Calculated properties

crystal  space group  system  theory  remark  result  experiment
Cr₂GeO₅  Cmc2₁  -  r2SCAN  -  highest spin magnetic moment among all atomic sites 2.920 Bohr magnetons  -
A-type Lu₂O₃  P3̄m1  ε_biax = -1.5% in the (0001) plane  PET-OMat-S (machine-learned potential)  without LO-TO splitting  highest-frequency Γ mode without LO–TO splitting 547 cm^-1  unstrained Lu2O3 (Ia-3): highest zone-centre phonon = 612 cm⁻¹ (Raman)
WNbSi  P6̄2m  -  PET-OMat-S (machine-learned potential)  without LO-TO splitting  highest-frequency Γ mode without LO–TO splitting 463 cm^-1  -
SrCa6Ge  P4/mmm  -  PBE  doubtful: it includes the strain energy of another functional's geometry  formation energy per atom -0.1 eV atom⁻¹  -
Fe2Co3Pt3  P-4m2  -1.6% biaxial strain in the (001) plane  EAM (force field)  -  energy relative to the unstrained structure 2.876 meV atom⁻¹; half-trace of the in-plane stress tensor (compression negative) -2.429 GPa  -
Y₃Si₆N₁₁  P4bm  ε_biax = -2.25% in the (110) plane  PBEsol  -  cell volume per atom 11 Å3/atom  -
Hg₃Cd₂ZnS₃Te₃  Cm  +1% (001) biaxial strain, out-of-plane dimension fixed  r2SCAN  -  mean distance to the closest neighbouring atom 2.555 Å; minimum first-shell distance around Te 2.632 Å; maximum first-shell bond length around tellurium 2.841 Å  -
W3Ru3P2  Pm  -  PET-OMat-S (machine-learned potential)  without LO-TO splitting  highest-frequency Γ mode without LO–TO splitting 428 cm^-1  -
BiTl₂SbTe₄  C2/m  -  PBE0  -  calculated E_g 0.9 eV  -
GaTlSe₂  -  two-dimensional (2D) nanosheet  HSE06@PBE  doubtful  ionization energy 5.7 eV  -
ordered W₀.₂₅Mo₀.₇₅S₂  Pmm2  ε_biax = +1.2% in the (010) plane  PET-OMat-S+D3(BJ) (machine-learned potential)  -  energy relative to the unstrained structure 4.347 meV atom⁻¹; half-trace of the in-plane stress tensor (compression negative) 3.166 GPa  -
Hf2ZrGeO8  Cmmm  -  LAK  -  hole effective mass (harmonic mean over directions) 2.048 m_0  -